Computed values

| Formula | Space group | Case | Functional | Result | experimental value |
|---|---|---|---|---|---|
| dipotassium oxide | P4_2/mnm, no. 136 | - | LDA (VWN) | calculated smallest direct gap 0.572 eV | - |
| Na2MgSiTe4 | I-42m, no. 121 | lattice fixed to that of Na2MgSiSe4 | TASK | calculated smallest direct gap 1.591 eV | - |
| lanthanum indate | P6_3/mmc, no. 194 | -2% strain applied along the [11-20] axis | DFT-HSE06 | calculated smallest direct gap 3.988 eV; energy relative to the unstrained cell 2.816 meV/atom; uniaxial stress, positive in tension -2.894 GPa | - |
| Al6NP5 | Pmm2, no. 25 | - | DFT-r2SCAN | calculated smallest direct gap 0.866 eV | - |
| TlBiS2 | R3m | - | evGW0@r2SCAN | calculated smallest direct gap 1.296 eV | TlBiS2 (R-3m): band gap 0.4 eV |
| thallium tantalum selenide | I-43m, no. 217 | - | DD-RSH-CAM | calculated smallest direct gap 2.793 eV | - |
| Rb2InGaS4 | P2/m, no. 10 | - | DFT-HSE06 | calculated smallest direct gap 2.675 eV | - |
| Li2SiS3 | Cc, no. 9 | - | evGW0@r2SCAN | calculated smallest direct gap 5.230 eV | - |
| ZrFeRhGa | F-43m, no. 216 | - | DFT-HSE06 | calculated smallest direct gap 0.865 eV; shear modulus (Hill average) 117.2 GPa; Young's modulus (Hill average) 292.6 GPa; elastic constant C11 328.3 GPa; elastic constant C12 126.6 GPa; elastic constant C44 129.6 GPa | - |
| YIn2GaN4 | P-42m | on the lattice of YScIn2N4 | DFT-PBEsol | calculated smallest direct gap 0.828 eV | - |
| RbCdInBr6 | P312, no. 149 | - | B3PW91 | calculated smallest direct gap 4.180 eV | - |
| SrThBr6 | R-3, no. 148 | - | DFT-HSE06 | calculated smallest direct gap 5.556 eV | - |
| BaCu2S2 | I41/amd | - | DFT (LDA) | calculated smallest direct gap 1.333 eV | BaCu2S2 (α, Pnma): band gap 2.3 eV |
| Ga2Se2Te | I4_1md, no. 109 | - | DFT-HSE06 | calculated smallest direct gap 2.647 eV | - |
| Rb2K2CdBi2 | R-3m, no. 166 | - | DFT-HSE06 | calculated smallest direct gap 0.946 eV | - |
| Mg2Hg2SSe3 | P3m1, no. 156 | - | DFT-PBEsol | calculated smallest direct gap 0.155 eV | - |
| BeCdSn2SbAs3 | Cm | -1.2% biaxial strain in the (001) plane | HISS | calculated smallest direct gap 0.716 eV; energy relative to the unstrained cell 2.443 meV/atom; mean in-plane stress, positive in tension -1.267 GPa | - |
| GaY4N5 | Imm2, no. 44 | - | M06-SX | calculated smallest direct gap 3.171 eV | - |
| SrTe | P63/mmc | +1.2% uniaxial strain along [11-20] | revPBE0 | calculated smallest direct gap 3.660 eV | unstrained SrTe (Fm-3m): smallest direct gap 3.6 eV (optical spectroscopy) |
| NaAlZrO4 | I-4, no. 82 | - | HSEsol | calculated smallest direct gap 5.860 eV; hole mass (harmonic mean over directions) 3.175 m_e | - |
| ZnGeTe2 | P3m1, no. 156 | - | revM06 | calculated smallest direct gap 3.230 eV | - |
| RbNaCdTe2 | I-4m2, no. 119 | - | DFT-HSE06 | calculated smallest direct gap 1.848 eV | - |
| Au2ZnSnSe3S | Cm, no. 8 | - | evGW0@r2SCAN | calculated smallest direct gap 0.513 eV | - |
| tetragonal rutile stannic oxide | - | -3.6% equibiaxial strain in (100) | DFT-PBEsol | calculated smallest direct gap 1.454 eV | unstrained SnO2 (P42/mnm): band gap 3.6 eV (300 K, optical) |
| AgGaSO5 | C2/c, no. 15 | lattice fixed to that of AgInSO5 | DD-RSH-CAM | calculated smallest direct gap 5.272 eV | - |
| LiSi2P3 | Imm2, no. 44 | under +0.75% shear between [001] and [100] | TPSS | calculated smallest direct gap 0.253 eV | - |
| In5N2As3 | I-4m2 | - | PBEsol0 | calculated smallest direct gap 0.343 eV | - |
| rhombohedral potassium niobium oxide | - | +2% biaxial (11-20) strain at constant perpendicular cell length | r2SCAN+D3(BJ) | calculated smallest direct gap 3.795 eV | - |
| Al4As3Bi | P-43m, no. 215 | lattice fixed to that of Ga4As3Bi | GW (G₀W₀@r2SCAN) | calculated smallest direct gap 1.132 eV | - |
| Cs2SnF3Br | I4mm, no. 107 | - | DFT-HSE06 | calculated smallest direct gap 4.691 eV; hole mass (harmonic mean over directions) 1.269 m_e | - |
| Sc2S2Te | Immm, no. 71 | - | PBEsol0 | calculated smallest direct gap 2.796 eV | - |
| ZnO | P63mc | - | r2SCAN0 | calculated smallest direct gap 3.475 eV | ZnO (wurtzite, P63mc): band gap 3.2 eV |